| Compound | Symmetry | Theory | Remark | Atomic volume [Å³ per atom] | experiment |
|---|---|---|---|---|---|
| Pt2PdMnO6 | Cmmm | DFT (PBEsol) | not the ground state | 11.2 | - |
| lithium tetrachloroaluminate (LiAlCl4) | I-4 | r2SCAN meta-GGA | doubtful: it relaxed to a cell whose proportions differ from the given one's by over 8% | 26.4 | LiAlCl4 (P21/c): volume = 24.63 Å³/atom (diffraction) |
| SnWTa2Se8 | P3m1 | vdW-DF3-opt2 | - | 22.5 | - |
| InAlPSb | Cm | SevenNet-l3i5 (machine-learned potential) | - | 27.9 | - |